Calculated properties

Formula; Symmetry; System; Functional; Remark; Result; observed
BiRuTcO6; R3; -; r²SCAN; -; volume per atom 13 Å3/atom; -
iron cobalt nickel boride (FeCo3Ni3B3); #186; -; GGA-PBEsol; -; total magnetic moment per atom 0.5 μ_B/atom; -
Ni6CrO8; Fm-3m; start: HSE06; G₀W₀@HSE06; -; "bandgap from single-shot GW on top of HSE06 2.53 eV; smallest same-spin direct gap from G0W0 on top of HSE06 2.55 eV; spin splitting of the conduction band edge (HSE06+G0W0) 1.23 eV; VBM exchange splitting ΔE_ex (G₀W₀/HSE06) 0.03 eV"; -
cobalt palladium telluride (Co2Pd7Te6); #5; -; r²SCAN; -; volume per atom 21 Å3/atom; -
Mn4SiO10; P42/m; -; r²SCAN+U; -; "D_calc 5.05 g/cm^3; formation energy ΔE_cp relative to the most competing phases 44 meV/atom"; -
titanium boride (Ti3B); #139; -; r²SCAN; -; formation energy per atom -0.2 eV per atom; -
manganese arsenide (Mn2As); #129; -; r²SCAN; -; volume per atom 16 Å3/atom; volume = 14.86 Å³/atom (diffraction)
K10MgSc8GeS20; #10; start: r²SCAN; GW (G₀W₀@r²SCAN); -; calculated energy gap 2.1 eV; -
calcium iron molybdenum oxide (Ca2FeMoO6); #2; -; r²SCAN+U; -; formation energy per atom -2.5 eV per atom; -
gadolinium tungsten oxide (Gd6WO12); #148; -; HSE; -; calculated energy gap 4.4 eV; -
Ir-Zn-Sn compound Ir2Zn3Sn2; #194; -; the learned potential PET-MAD, at its own relaxed structure and not DFT's; -; "volume after relaxation with a machine learning potential 16.83 Å3/atom; formation energy from a machine learning potential at its own optimized geometries -0.099 eV per atom; energy relative to competing phases from a machine-learning potential at its own optimized geometries 210 meV/atom"; -
Sr-Ni-Pd compound Sr3NiPd8; #160; -; r²SCAN; the magnetic order is undecided; "max. atomic moment 1.00 μ_B; μ_0M 0.08 T; magnitude of the spin polarization at the Fermi level 41 %; energy gain of the FM state over the most stable alternative spin configuration -1 meV per magnetic atom"; -